Computed values

rhombohedral NbBSe (R-3m, #166) by rVV10 -> cell volume per atom 15 Å3/atom
trigonal HfTaSnTe6 (P3m1, #156) by r2SCAN+D3(BJ) -> formation energy -0.5 eV atom⁻¹
tetragonal ScSiGeTaO8 (I-4m2, #119), (001) in-plane biaxial strain of +0.8% by B3LYP -> calculated band gap E_g 5.7 eV
rhombohedral RbIn2TiCl6 (R3, #146), ε_biax = +1.5% in the (0001) plane, all other strains zero by HSE06 -> total magnetic moment per atom 0.1 μ_B/atom
tetragonal Ta2MoWCo8 (P-4m2, #115) by HSE06 -> DOS within ~0.4 eV of E_F 0.837 states/eV per atom
tetragonal VMnNi2 (I4/mmm, #139) by OFR2 (remark: doubtful: it includes the strain energy of another functional's geometry) -> formation energy -0.2 eV atom⁻¹
monoclinic Zr3PdNi3Bi4 (Pm, #6) by HSE06 -> DOS within ~0.4 eV of E_F 0.321 states/eV per atom
tetragonal Pd5Co2Sn (I4/mmm, #139) by MACE-MPA-0 (machine-learned potential) (remark: without LO-TO splitting) -> highest Γ-point phonon frequency 214 cm-1
D019 Fe3Ga (P63/mmc, #194), +1% uniaxial strain parallel to [0001] by PBEsol -> cell volume per atom 12 Å3/atom [observed: unstrained Fe3Ga (Pm-3m): volume = 12.45 Å³/atom (diffraction)]
tetragonal Ag2HgSiSe4 (I-42m, #121) by HSE06 -> calculated direct gap E_g,dir 0.965 eV
hexagonal RbTiBr3 (P63/mmc, #194) by MN15-L -> DOS within ~0.2 eV of E_F 0.452 states/eV per atom, spin polarisation of the electronic states near the Fermi level 100 %, largest single-site spin moment (m_max) 1.549 μB
MgCd2Zn2O5 (C2221) by SG4 -> cell volume per atom 13 Å3/atom
monoclinic Na2Li2RhO4 (C2/m, #12) by HISS -> total magnetic moment per atom 0.1 μ_B/atom
orthorhombic Nb3Ru5Ni4 (Pmmm, #47), (100) in-plane biaxial strain of -3% by r2SCAN -> DOS within ~0.4 eV of E_F 0.773 states/eV per atom, elastic strain energy 31.41 meV/atom, mean biaxial stress (tension positive) -13.14 GPa
RuAl2Mo2C5 (R3m) by SCAN+rVV10 (remark: doubtful: it includes the strain energy of another functional's geometry) -> formation energy 0.3 eV atom⁻¹
monoclinic Ru4Rh2NiAl7 (C2/m, #12), 3 GPa by HISS -> calculated band gap E_g 0.0 eV
rhombohedral Ti2PtNiSi2 (R3m, #160), +1.2% uniaxial strain parallel to [11-20] by LAK -> cell volume per atom 16 Å3/atom
Mo4GaSiC2 (P-6m2) by PBEsol -> calculated band gap E_g 0.0 eV
rhombohedral W2Co3Ni3 (R32, #155), ε_biax = +2.25% in the (0001) plane, all other strains zero by PBEsol -> DOS within ~0.2 eV of E_F 0.818 states/eV per atom, elastic strain energy 22.26 meV/atom, mean biaxial stress (tension positive) 13.20 GPa
Rb2PbTe2 (Ibam), +1.5% biaxial strain in the (001) plane, other dimensions held by ωB97X -> calculated direct gap E_g,dir 5.463 eV
C9H5N (P-1), +1.5% biaxial strain in the (010) plane by r2SCAN+rVV10 -> cell volume per atom 11 Å3/atom [observed: unstrained C9H5N (P-1): volume = 11.57 Å³/atom (173 K, diffraction)]
orthorhombic BaTiO3, +4.5% [010]/[100] shear strain by HSE06 -> mean distance to the closest neighbouring atom 2.042 Å, min. Ba–1NN distance 2.734 Å, d_max from Ba to its first coordination shell 2.994 Å
tetragonal Rb2SBr4 (I4/mmm, #139) by HSEsol -> calculated direct gap E_g,dir 3.127 eV, reciprocal of the direction-averaged inverse hole effective mass 5.943 m_e
C2Cl6Br5SeTa (Cmc21) by DSH (remark: doubtful: the k-mesh, or the interpolation on it, may be too coarse) -> calculated band gap E_g 4.8 eV